Calculated properties

Calculations on Ge<sub>2</sub>SbAlTe<sub>5</sub> [P3m1] (under an applied pressure of 3 GPa) with LDA yield a volume of 25.4 Å³ per atom.
Calculations on InGa<sub>3</sub>N<sub>3</sub>As [Cm] with GFN1-xTB (tight binding) yield a volume of 16.0 Å³ per atom.
When CaTiO3 (Pnma) is measured, the volume is 11.17 Å³/atom (298 K, diffraction). With optB86b-vdW, we obtain for cubic CaTiO3 [Pm-3m] a volume of 11.5 Å³ per atom.
Calculations on Sn<sub>2</sub>SiGeO<sub>8</sub> [Pm] with PBE yield a volume of 10.7 Å³ per atom.
With PBEsol, we obtain for Hf<sub>2</sub>ZrTiO<sub>8</sub> [Pm] a volume of 11.0 Å³ per atom.
With LDA, we obtain for WMo<sub>3</sub>N<sub>2</sub> [P-4m2] (P-4m2 configuration, 50% heteroatomic pairs) a volume of 11.7 Å³ per atom.
With PBEsol, we obtain for InGaPSb [Pmm2] a volume of 26.8 Å³ per atom.
With PW91, we obtain for InAl2PAs2 [I-4m2] (at 1 GPa) a volume of 24.0 Å³ per atom.